Calculations on ordered FeGe0.5Si0.5 [#4] with PET-OMat-S (machine-learned potential) (remark: without LO-TO splitting) yield an ω_max(Γ) of 428 cm⁻¹.
Calculations on a 2D form of Sb2SnTe4 [#166] (1 layer) with rSCAN yield an electron affinity of 4.22 eV.
With DFT-PBEsol, we obtain for Cd substituting for In in AuIn2 [Fm-3m] (1 in 16) a substitutional energy of 0.11 eV.
With DFT (LDA), we obtain for the (010) surface of M'-YTaO4 [P2/c] (16.6 Å film) a calculated band-gap energy of 3.93 eV. Measurements on YTaO4 (P2/c) find an optical gap of 5.1 eV (at an unstated temperature, from absorption and luminescence, on a powder).
With DFT (LDA), we obtain for the (100) surface of PdNi [C2/m] (17.1 Å film) a density of electronic states g(E) within roughly 0.2 eV on either side of the Fermi level of 1.658 states/eV per atom, a spin polarisation near the Fermi level of -77.39 % and a maximum local spin moment of 0.847 μ_B.
With DFT-HSE06, we obtain for ordered InAl0.5Ga0.5S3 [#146] (remark: doubtful: it includes the strain energy of another functional's geometry) an energy relative to the composition-weighted average of InGaS3 and InAlS3 in their R3c forms of 1.549 meV atom⁻¹.
With optB88-vdW, we obtain for ordered Zn0.75Cd0.25O [#221] a B0 of 169 GPa.
With MACE-MPA-0+D3(BJ) (machine-learned potential), we obtain for the (010) surface of Al3PAsSb [Cm] (4.1 Å film) an E_surf of 0.78 J/m².